{"compound": "Li2ZnGe", "space_group": "F-43m, #216", "method": "r²SCAN", "volume [Å³ per atom]": 14.2, "observed": "volume = 14.28 Å³/atom (diffraction)"}
{"compound": "Rb2CuCl4", "space_group": "Cmce, #64", "method": "LDA", "volume [Å³ per atom]": 24.7, "observed": "volume = 28.70 Å³/atom (diffraction)"}
{"compound": "D024 TiPd3", "method": "LDA", "volume [Å³ per atom]": 14.1, "observed": "TiPd3 (Pm-3m): volume = 13.94 Å³/atom (diffraction)"}
{"compound": "orthorhombic SrH2", "method": "PET-MAD (a learned potential that was trained on r²SCAN), at its own relaxed structure and not DFT's", "volume [Å³ per atom]": 14.9, "observed": "volume = 14.93 Å³/atom (293 K, diffraction)"}
{"compound": "CsCl-type ScAu", "method": "revTPSS", "volume [Å³ per atom]": 19.1, "observed": "volume = 19.14 Å³/atom (diffraction)"}
{"compound": "Ce3Pd3Bi4", "space_group": "I-43d, #220", "method": "SCAN", "volume [Å³ per atom]": 24.6}
{"compound": "rutile-type NiF2", "method": "revPBE", "volume [Å³ per atom]": 11.9, "observed": "volume = 11.11 Å³/atom (diffraction)"}
{"compound": "RuB2-type OsB2", "method": "optB88-vdW", "volume [Å³ per atom]": 9.3, "observed": "volume = 9.14 Å³/atom (diffraction)"}
{"compound": "AlCl3", "space_group": "C2/m, #12", "method": "optB86b-vdW", "volume [Å³ per atom]": 22.2, "observed": "volume = 22.09 Å³/atom (diffraction)"}
{"compound": "kesterite-type Cu2ZnSnS4", "method": "r²SCAN+D3", "volume [Å³ per atom]": 19.5, "observed": "volume = 20.02 Å³/atom (293 K, diffraction)"}
{"compound": "sillenite Bi12SiO20", "method": "BEEF-vdW", "volume [Å³ per atom]": 16.7, "observed": "volume = 15.63 Å³/atom (diffraction)"}
{"compound": "Cs2Hg3I8", "space_group": "Cm", "method": "B3LYP", "remark": "it relaxed far from the starting structure", "volume [Å³ per atom]": 59.0, "observed": "volume = 45.23 Å³/atom (294 K, diffraction)"}
{"compound": "Na2In2GeS6", "space_group": "Cc", "method": "r²SCANh", "volume [Å³ per atom]": 25.6, "observed": "volume = 25.07 Å³/atom (293 K, diffraction)"}
{"compound": "ScNi2", "space_group": "Fd-3m", "method": "LAK", "volume [Å³ per atom]": 14.0, "observed": "volume = 13.72 Å³/atom (diffraction)"}
{"compound": "argyrodite-type Ag7AsS6", "method": "B3LYP", "volume [Å³ per atom]": 23.2, "observed": "volume = 20.52 Å³/atom (diffraction)"}
{"compound": "CdCl2-type NiCl2", "method": "revPBE", "remark": "it relaxed far from the starting structure", "volume [Å³ per atom]": 28.6, "observed": "volume = 20.31 Å³/atom (diffraction)"}
{"compound": "tetragonal SrWO4", "method": "PBE0", "volume [Å³ per atom]": 14.8}
{"compound": "L21 Mn2VGa", "method": "PET-OMat (a learned potential that was trained on PBE), at its own relaxed structure and not DFT's", "volume [Å³ per atom]": 12.4, "observed": "volume = 14.15 Å³/atom (diffraction)"}
{"compound": "MnPSe3", "space_group": "R-3", "method": "vdW-DF2", "volume [Å³ per atom]": 26.2}
{"compound": "K2O2", "space_group": "Cmce, #64", "method": "BLYP", "volume [Å³ per atom]": 20.4, "observed": "volume = 19.10 Å³/atom (diffraction)"}
{"compound": "Rb3Nb2AsSe11", "space_group": "Cc, #9", "method": "PBE+D3", "volume [Å³ per atom]": 28.4, "observed": "volume = 29.12 Å³/atom (diffraction)"}
{"compound": "PdSn2", "space_group": "I4_1/acd, #142", "method": "B3LYP", "volume [Å³ per atom]": 23.1, "observed": "volume = 21.37 Å³/atom (diffraction)"}
{"compound": "Cs2Cd3Te4", "space_group": "Ibam, #72", "method": "r²SCAN+D3", "volume [Å³ per atom]": 38.2, "observed": "volume = 37.08 Å³/atom (diffraction)"}
{"compound": "scheelite-type BaWO4", "space_group": "I4_1/a, #88", "method": "PBE0", "volume [Å³ per atom]": 16.9}
{"compound": "NdPt2", "space_group": "Fd-3m, #227", "method": "vdW-DF-cx", "volume [Å³ per atom]": 19.1, "observed": "volume = 18.98 Å³/atom (diffraction)"}
{"compound": "YB6", "space_group": "Pm-3m, #221", "method": "vdW-DF2", "volume [Å³ per atom]": 10.0}
{"compound": "K3Ta2AsS11", "space_group": "Cc", "method": "r²SCAN+D4", "volume [Å³ per atom]": 24.8, "observed": "volume = 24.22 Å³/atom (100 K, diffraction)"}
{"compound": "barite-type PbSO4", "method": "r²SCAN0", "volume [Å³ per atom]": 13.2}
{"compound": "Pb3(B3O7)(NO3)", "space_group": "Pnma, #62", "method": "r²SCAN", "volume [Å³ per atom]": 13.6, "observed": "volume = 13.46 Å³/atom (293 K, diffraction)"}
{"compound": "L12 CrPt3", "space_group": "Pm-3m, #221", "method": "B3LYP", "volume [Å³ per atom]": 15.7, "observed": "volume = 14.52 Å³/atom (diffraction)"}
{"compound": "HgIn2Se4", "space_group": "I-4, #82", "method": "LDA", "volume [Å³ per atom]": 27.0, "observed": "volume = 28.00 Å³/atom (diffraction)"}
{"compound": "SrCd2Sb2", "space_group": "P-3m1, #164", "method": "r²SCANh", "volume [Å³ per atom]": 30.7, "observed": "volume = 30.04 Å³/atom (diffraction)"}